Simulation summary

## monoclinic Al4 As3 Ga1 Sb2 (space group Cm)
DFT (PBE) results
lattice parameter along the a axis: 7.260 Å
lattice parameter b: 4.193 Å
c lattice constant: 17.30 Å

## tetragonal In(101) (space group I4/mmm), d_slab = 11.1 Å
DFT (PBE) results
density of states within about 0.2 eV of the Fermi energy: 0.450 states/eV per atom

## rhombohedral lead tin telluride (PbSnTe₂) (space group R3̄m), neutral tin antisite on the lead site, 28-site supercell, all Δμ = 0 relative to the elemental phases
DFT (PBEsol) results
remark: doubtful
formation energy E_f: 0.19 eV

## NiAs-type CrTe(112̄0), d_slab = 6.1 Å
hybrid DFT (HSE06) results
remark: doubtful: this k-mesh is coarse for a metal
work function: 4.46 eV

## MgZn3S3Te (space group P3m1), I substituting for Te, 1 in 4
r2SCAN+D3(BJ)-ATM results
calculated maximum bandgap in the neighbourhood of the Fermi energy: 1.300 eV
calculated energy gap between occupied and unoccupied states: 0.000 eV

## frohbergite (FeTe₂)
MACE-MPA-0 (machine-learned potential) results
enthalpy of formation: -0.21 eV/atom
experimental value: formation enthalpy = -17.3 kcal/mol (ε, 298 K)

## SnCuO2 (space group P4mm), neutral Sn-on-Cu antisite, 32-atom cell, from the pure elements
PBE+D3(BJ) results
formation energy E_f: -2.23 eV

## tetragonal V-Au compound VAu₄(110) (space group I4/m), d_slab = 4.5 Å
DFT (PBEsol) results
mean NN distance: 2.701 Å
extent of the slab's atomic coordinates along the surface normal: 3.329 Å
separation of the closest pair of atoms: 2.691 Å

## tetragonal tantalum ruthenium nitride (TaRuN) (space group P4/nmm), (100) facet, d_slab = 7.6 Å
DFT (PBE) results
surface energy per unit area: 2.50 J/m²

## rhombohedral C8 Mo1 Si7 (space group R3m)
DFT (PBE) results
enthalpy of formation: -0.13 eV/atom

## tetragonal Na-Bi compound NaBi(110) (space group P4/mmm), d_slab = 19.2 Å
DFT (PBEsol) results
calculated energy gap: 0.00 eV
experimental value: bulk NaBi (P4/mmm): band gap = 0 eV (a metal, no gap)

## CoNiGeSi (space group Pmn21), (010) surface, 5.3 Å film
PET-OMat-S (machine-learned potential) results
surface energy per unit area: 1.80 J/m²